Simulation summary

Task: estimate the r²SCAN+rVV10 result for strontium calcium bromide (SrCa2Br6) [P321, #150].
Answer: calculated energy gap 5.2 eV

Q: What does GW (G0W0@r²SCAN) give for strontium aluminum selenide (SrAl2Se4) [Ama2, #40] (start: r²SCAN)?
A: The calculated energy gap is 4.6 eV.

Task: estimate the HSE06 result for sodium zinc oxide (Na2ZnO2) [P2_1/c, #14].
Answer: calculated energy gap 2.9 eV

Q: What does HSE06 give for BaSi3P2Se4 [C2/c]?
A: The calculated energy gap is 2.5 eV.

Task: estimate the PBE0 result for calcium zirconium fluoride (CaZr2F10) [C2/m, #12].
Answer: calculated energy gap 9.7 eV

Q: What does r²SCAN+D4 give for C2O2N2S2 [C2/c, #15]?
A: The calculated energy gap is 1.2 eV.

Q: What does HSE06 give for ThNCl [P4/nmm]?
A: The calculated energy gap is 3.7 eV.
Experimentally, ThNCl (P4/nmm) has a band gap of 3.79 eV (UV-vis diffuse reflectance).

Q: What does DD-RSH-CAM with spin-orbit coupling give for AcLiTeF2 [R3m, #160]?
A: The calculated energy gap is 4.6 eV.